How well do first-principles methods describe C40 VSi2?

Bulk modulus: calculated: GGA-PBE 174.8 GPa; MACE-MPA-0 (machine-learned potential) 224.8 GPa; PET-OMAD-S (machine-learned potential) 176.2 GPa; r²SCAN 188 GPa; DFT-LDA 193.1 GPa; GGA-PBEsol 188 GPa | lab: 167.2 GPa (single crystal, Hill average of measured single-crystal elastic constants)
Plasma energy: calculated: r²SCAN 2.79 eV; r2SCAN, from the optical spectrum 2.82 eV | lab: 2.7 eV (optical); 2.75 eV (optical)
Transverse speed of sound: calculated: GGA-PBEsol 5.753 km/s; DFT-LDA 5.816 km/s; r²SCAN 5.85 km/s; PET-OMAD-S (machine-learned potential) 5.379 km/s; GGA-PBE 5.654 km/s; MACE-MPA-0 (machine-learned potential) 5.629 km/s | lab: 5.54 km/s (by ultrasonic measurement); 5.535 km/s (ultrasonic)